{"compound": "CdSnZn2Te4", "space_group": "No. 82", "method": "DFT (r2SCAN)", "formation energy per atom [eV/atom]": -0.37}
{"compound": "CdSnSSe", "space_group": "No. 187", "method": "mBEEF", "formation energy per atom [eV/atom]": -0.37}
{"compound": "chalcopyrite silver aluminium telluride", "method": "DFT (r2SCAN)", "formation energy per atom [eV/atom]": -0.44}
{"compound": "Ti4C2SbP", "space_group": "No. 187", "method": "r2SCAN-L", "formation energy per atom [eV/atom]": -0.93}
{"compound": "YZn2Al", "space_group": "No. 166", "method": "MS-B86bl", "remark": "doubtful: it includes the strain energy of another functional's geometry", "formation energy per atom [eV/atom]": -0.34}
{"compound": "Li3Ti3Ir3Sn2Si", "space_group": "No. 44", "method": "DFT (PBEsol)", "formation energy per atom [eV/atom]": -0.76}
{"compound": "Al2In2AsBi3", "space_group": "No. 25", "method": "DFT (PBEsol)", "formation energy per atom [eV/atom]": 0.01}
{"compound": "Cd2PbZnSTe3", "space_group": "Amm2", "method": "PET-OMat-S (machine-learned potential)", "formation energy per atom [eV/atom]": -0.35}
{"compound": "Y2ScSi6", "space_group": "No. 191", "method": "hybrid DFT (HSE06)", "formation energy per atom [eV/atom]": -0.47}
{"compound": "Cd2Mg5O7", "space_group": "No. 160", "method": "DFT (PBEsol)", "formation energy per atom [eV/atom]": -2.13}
{"compound": "ZrGaAl2", "space_group": "No. 139", "method": "DFT (r2SCAN)", "formation energy per atom [eV/atom]": -0.53}
{"compound": "BaRh2AsP", "space_group": "No. 107", "method": "DFT (PBEsol)", "formation energy per atom [eV/atom]": -0.95}
{"compound": "Sr2SH2", "space_group": "P-3m1", "method": "DFT (r2SCAN)", "formation energy per atom [eV/atom]": -1.36}
{"compound": "In5As4Sb", "space_group": "No. 82", "method": "hybrid DFT (HSE06)", "formation energy per atom [eV/atom]": -0.33}
{"compound": "Co2VSi2", "space_group": "No. 139", "method": "DFT (PBEsol)", "formation energy per atom [eV/atom]": -0.40}
{"compound": "WZnAl2", "space_group": "I-4m2", "method": "r2SCAN+rVV10", "formation energy per atom [eV/atom]": -0.11}
{"compound": "Be2Cd2SeTe3", "space_group": "No. 42", "method": "PET-OMAD-S (machine-learned potential)", "formation energy per atom [eV/atom]": -0.38}
{"compound": "MnFe2Ru", "space_group": "I4/mmm", "method": "DFT (PBEsol)", "formation energy per atom [eV/atom]": 0.09}
{"compound": "Sr3V2O8", "space_group": "R-3m", "method": "MS-B86bl", "formation energy per atom [eV/atom]": -2.77}
{"compound": "MgHfAu2Si2", "space_group": "No. 187", "method": "MACE-MPA-0 (machine-learned potential)", "formation energy per atom [eV/atom]": -0.47}
{"compound": "Mg2Cd5Se7", "space_group": "R3m", "method": "DFT (r2SCAN)", "formation energy per atom [eV/atom]": -0.96}
{"compound": "Cu3Se2", "space_group": "No. 155", "method": "MACE-MPA-0 (machine-learned potential)", "formation energy per atom [eV/atom]": -0.12, "expt.": "Cu3Se2 (P-421m): formation enthalpy -94.6 kJ/mol, or -0.1961 eV/atom (powder, 298.15 K, EMF)"}
{"compound": "Ga4Se5S", "space_group": "No. 8", "method": "DFT (PBEsol)", "formation energy per atom [eV/atom]": -0.57}
{"compound": "La2AsSe", "space_group": "No. 123", "method": "DFT-LDA", "formation energy per atom [eV/atom]": -1.86}